{"formula": "CoIr3Ru2", "sg": "Amm2, no. 38", "xc": "DFT (LDA)", "DOS within ~0.2 eV of EF [states/eV per atom]": 1.087, "spin polarization ratio near the Fermi energy [%]": 0.30, "maximum atom-resolved spin moment [μ_B]": 0.558}
{"formula": "CoIr2W", "sg": "Amm2, no. 38", "xc": "DFT (r2SCAN)", "DOS within ~0.2 eV of EF [states/eV per atom]": 0.447, "spin polarization ratio near the Fermi energy [%]": 18.45, "G_Hill [GPa]": 174.2, "Young's modulus E in the Hill approximation [GPa]": 443.4, "maximum atom-resolved spin moment [μ_B]": 1.494, "Hill-averaged Poisson ratio": 0.272}
{"formula": "BiNiZr2P", "sg": "P63/mmc, no. 194", "xc": "MACE-MPA-0 (machine-learned potential)", "wavenumber of the lowest-lying optical phonon at the Brillouin zone centre (negative if imaginary) [cm-1]": 47.69}
{"formula": "C24H18N6", "sg": "P-1, no. 2", "case": "-1.2% biaxial strain in the (010) plane", "xc": "HSE06+D3", "length of lattice vector a [angstrom]": 6.819, "b-axis lattice constant [angstrom]": 8.646, "cell length c [angstrom]": 9.355, "ρ [g cm⁻³]": 1.378, "average nearest-neighbour interatomic distance [angstrom]": 1.153, "shortest bond length from H to its first coordination sphere [angstrom]": 1.020, "experimental value": "C24H18N6 (P-1): a = 6.899, b = 8.655, c = 9.67 Å (single crystal, 298 K, single-crystal X-ray diffraction, on the paper's own axes)"}
{"formula": "PbBF5", "sg": "Pmn21, no. 31", "xc": "HSE06+BSE", "median optical transition energy E_med [eV]": 8.239}
{"formula": "monoclinic fergusonite NbLuO4", "xc": "hybrid DFT (HSE06)", "calculated min. direct gap [eV]": 5.401, "median optical transition energy E_med [eV]": 10.04}
{"formula": "CoRuBaO6", "sg": "P-31m, no. 162", "xc": "DFT-PBEsol", "net spin moment [μB per atom]": 0.20}
{"formula": "Ta5Sb", "sg": "P-62m", "xc": "DFT (LDA)", "calculated VBM–CBM gap [eV]": 0.00}
{"formula": "Zr6CBi", "sg": "R-3, no. 148", "xc": "hybrid DFT (HSE06)", "E_f [eV per atom]": -0.42}
{"formula": "Cd2Cu2Ba2Te5", "sg": "P1, no. 1", "case": "P1 order with 59% unlike pairs", "xc": "DFT (r2SCAN)", "remark": "doubtful: it includes the strain energy of another functional's geometry", "ΔE relative to the C2/m configuration [meV atom⁻¹]": 22.36}
{"formula": "RhIrMoTa", "sg": "Pmmm, no. 47", "xc": "DFT-PBEsol", "bulk modulus B0 [GPa]": 298}
{"formula": "TiAl3-type Pd3V", "xc": "DFT-PBEsol", "mean atomic volume [A^3/atom]": 14.0, "experimental value": "volume 14.34 Å³/atom (diffraction)"}
{"formula": "Hg5SnS3TeSe2", "sg": "Cm, no. 8", "xc": "DFT (r2SCAN)", "remark": "doubtful", "E_f [eV per atom]": -0.17}
{"formula": "BaVO2H", "sg": "P4/mmm", "xc": "AM05", "bulk modulus B0 [GPa]": 124}
{"formula": "VSSe", "sg": "Cm, no. 8", "xc": "r²SCAN+D3(BJ)", "net spin moment [μB per atom]": 0.33}
{"formula": "Ta2Mo4C3", "sg": "C2/m", "case": "-1.6% biaxial strain in the (001) plane", "xc": "MACE-MPA-0 (machine-learned potential)", "mean atomic volume [A^3/atom]": 12.7}